hexagonal CSc<sub>3</sub>Zn in P6<sub>3</sub>/m (on the lattice of Sc3ZnO) was studied in DFT-PBEsol, where its phonon-induced electrical resistivity parallel to the basal plane at room temperature equals 116.4 uOhm cm, its phonon-limited electrical resistivity ρ<sub>c</sub> at room temperature equals 61.43 uOhm cm, its electron-phonon coupling constant λ equals 0.664 and its 300 K electron mean free path equals 2.018 nm.
Within DFT-PBEsol, tetragonal Hf<sub>3</sub>N<sub>4</sub>Zr in I4/mmm (on the lattice of ZrTi3N4) is found to have a phonon-induced electrical resistivity parallel to the basal plane at room temperature of 6.567 uOhm cm, a phonon-limited electrical resistivity ρ<sub>c</sub> at room temperature of 7.042 uOhm cm, an electron-phonon coupling constant λ of 0.547 and a 300 K electron mean free path of 9.629 nm.
Within DFT-PBEsol, rhombohedral NiTa<sub>2</sub>W<sub>3</sub> in R-3m (remark: doubtful) is found to have a phonon-induced electrical resistivity parallel to the basal plane at room temperature of 65.19 uOhm cm, a phonon-limited electrical resistivity ρ<sub>c</sub> at room temperature of 95.19 uOhm cm, an electron-phonon coupling constant λ of 0.779 and a 300 K electron mean free path of 1.486 nm.
Within DFT-r2SCAN, Ti5Cu in P4/mmm is found to have a phonon-induced electrical resistivity parallel to the basal plane at room temperature of 68.25 uOhm cm, a phonon-limited electrical resistivity ρ<sub>c</sub> at room temperature of 79.56 uOhm cm, an electron-phonon coupling constant λ of 0.791 and a 300 K electron mean free path of 1.986 nm.
Within DFT-r2SCAN, tetragonal BPd in P4/nmm is found to have a phonon-induced electrical resistivity parallel to the basal plane at room temperature of 13.15 uOhm cm, a phonon-limited electrical resistivity ρ<sub>c</sub> at room temperature of 21.94 uOhm cm, an electron-phonon coupling constant λ of 0.626 and a 300 K electron mean free path of 8.571 nm.
Within DFT-r2SCAN, tetragonal Ag<sub>2</sub>BaPtSi in I4mm is found to have a phonon-induced electrical resistivity parallel to the basal plane at room temperature of 58.69 uOhm cm, a phonon-limited electrical resistivity ρ<sub>c</sub> at room temperature of 64.49 uOhm cm, an electron-phonon coupling constant λ of 0.854 and a 300 K electron mean free path of 3.439 nm.
SrRuGe3 in I4mm was studied in DFT-r2SCAN, where its phonon-induced electrical resistivity parallel to the basal plane at room temperature equals 51.27 uOhm cm, its phonon-limited electrical resistivity ρ<sub>c</sub> at room temperature equals 58.17 uOhm cm, its electron-phonon coupling constant λ equals 0.719 and its 300 K electron mean free path equals 3.594 nm.
Within DFT-PBEsol, Hf2InC MAX phase in P63/mmc is found to have a phonon-induced electrical resistivity parallel to the basal plane at room temperature of 8.805 uOhm cm, a phonon-limited electrical resistivity ρ<sub>c</sub> at room temperature of 41.94 uOhm cm, an electron-phonon coupling constant λ of 0.157 and a 300 K electron mean free path of 16.97 nm. Experimentally, it has a resistivity of 20 μΩ cm (polycrystal, 295 K) and a resistivity of 55 μΩ cm (211 MAX phase, 300 K).
Within DFT-r2SCAN, Mg2AlSn in I4/mmm is found to have a phonon-induced electrical resistivity parallel to the basal plane at room temperature of 6.732 uOhm cm, a phonon-limited electrical resistivity ρ<sub>c</sub> at room temperature of 9.712 uOhm cm, an electron-phonon coupling constant λ of 0.531 and a 300 K electron mean free path of 11.79 nm.
tetragonal LaPt<sub>2</sub>ScZn in I-4m2 (on the lattice of SrScPt2Zn) was studied in DFT-PBEsol, where its phonon-induced electrical resistivity parallel to the basal plane at room temperature equals 50.98 uOhm cm, its phonon-limited electrical resistivity ρ<sub>c</sub> at room temperature equals 67.64 uOhm cm, its electron-phonon coupling constant λ equals 0.984 and its 300 K electron mean free path equals 2.950 nm.
Within DFT-PBEsol, tetragonal RhV<sub>2</sub>W in P4/mmm (on the lattice of Ti2WRh) is found to have a phonon-induced electrical resistivity parallel to the basal plane at room temperature of 67.32 uOhm cm, a phonon-limited electrical resistivity ρ<sub>c</sub> at room temperature of 100.5 uOhm cm, an electron-phonon coupling constant λ of 1.137 and a 300 K electron mean free path of 1.637 nm.
rhombohedral AlGa<sub>2</sub>Sr<sub>4</sub> in R-3m was studied in DFT-r2SCAN, where its phonon-induced electrical resistivity parallel to the basal plane at room temperature equals 77.21 uOhm cm, its phonon-limited electrical resistivity ρ<sub>c</sub> at room temperature equals 98.05 uOhm cm, its electron-phonon coupling constant λ equals 0.444 and its 300 K electron mean free path equals 4.098 nm.